* stannite Cu2HgGeS4 (I-42m), -0.75% uniaxial strain along [110]: PBE0 volume per atom 20.1 A^3/atom; vs experimental value: unstrained Cu2HgGeS4 (I-42m): volume 19.84 Å³/atom (diffraction)
* ordered Hg0.5Zn0.5S0.5Se0.5 (No. 25): evGW0@r²SCAN calculated direct band gap 0.949 eV
* A15 Ta3Sn, -1% uniaxial strain along [111]: r²SCAN lattice constant a 5.295 Å, D_calc 14.80 g/cm^3, average nearest-neighbor distance ⟨dNN⟩ 2.725 Å, shortest Sn–X distance (X in the first shell) 2.954 Å, first-shell Sn bond distance (max.) 2.967 Å; vs experimental value: unstrained Ta3Sn (A15, Pm-3n): a = 5.277 Å (low state of order)
* BaSr2In4O9 (R32): MACE-MPA-0+D3(BJ) (machine-learned potential) ΔHf -2.22 eV/atom
* Fe2O3 (R-3c): GGA-PBEsol volume per atom 8.4 A^3/atom; vs experimental value: volume 10.04 Å³/atom (diffraction)
* Sr2AuCuAs2 (No. 187): SCAN volume per atom 23.5 A^3/atom
* ordered ZnAl0.5Ga0.5PO (No. 7): GGA-PBEsol ΔHf -0.96 eV/atom
* barium magnesium tetrafluoride (No. 36): DD-PBE0+SOC calculated bandgap energy 12.35 eV; vs experimental value: optical gap 9.5 eV (absorption onset from transmission and excitation spectra)
* Ge2BiSbS5 (No. 8): HSE calculated direct band gap 0.807 eV
* MgLaAgSi2 (No. 22): LDA volume per atom 19.3 A^3/atom
* MgHfPtPd (No. 216): vdW-DF-cx calculated bandgap energy 0.00 eV
* stannite-type copper manganese tin sulfide, +1.5% biaxial strain in the (110) plane: BEEF-vdW volume per atom 21.6 A^3/atom
* Lu3TeS2 (No. 164): HSE DOS near EF (about ±0.2 eV) 0.439 states/eV per atom, modulus of rigidity (Hill average) 39.21 GPa, VRH Young's modulus 102.7 GPa, C11 142.3 GPa, C12 56.98 GPa, C13 70.57 GPa
* Bi2Si2O7 (No. 12), at 12 GPa: GGA-PBEsol (remark: without LO-TO splitting) top zone-centre optical mode 985 1/cm
* alpha-strontium metasilicate (No. 15), +1.6% biaxial strain in the (100) plane: HSE lattice constant a 12.26 Å, cell length b 7.283 Å, c 11.07 Å, D_calc 3.560 g/cm^3, average nearest-neighbor distance ⟨dNN⟩ 1.786 Å, shortest O–X distance (X in the first shell) 1.595 Å; vs experimental value: SrSiO3 (C2/c): a = 12.305, b = 7.129, c = 10.861 Å (single crystal, single-crystal diffraction, on the paper's own axes); unstrained SrSiO3 (monoclinic, C2/c): density 3.65 g/cm³
* HfRhPt (P63/mmc): GGA-PBEsol bulk modulus B0 226 GPa
* Nb5V3Au4 (No. 1): HISS DOS near EF (about ±0.4 eV) 0.539 states/eV per atom
* BaSrIn2 (P4/mmm): rMS-RPBEl calculated bandgap energy 0.00 eV
* SrLa2S2F4 (No. 139), -1% biaxial strain in the (001) plane: r²SCAN calculated direct band gap 2.172 eV
* LaPtPdIn (No. 160): PET-OMat-S (machine-learned potential) (remark: without LO-TO splitting) top zone-centre optical mode 164 1/cm
* MgSnTe2 (No. 156): HSE calculated direct band gap 1.867 eV
* ZrRuAg2 (No. 123): r²SCAN calculated bandgap energy 0.00 eV
* cobalt disilicide (No. 140), at 6 GPa: GGA-PBEsol (remark: without LO-TO splitting) top zone-centre optical mode 460 1/cm
* L12 CrPt3, -1.5% biaxial strain in the (001) plane: HSE min. optical phonon freq. at Γ (imag. as negative) 119.1 1/cm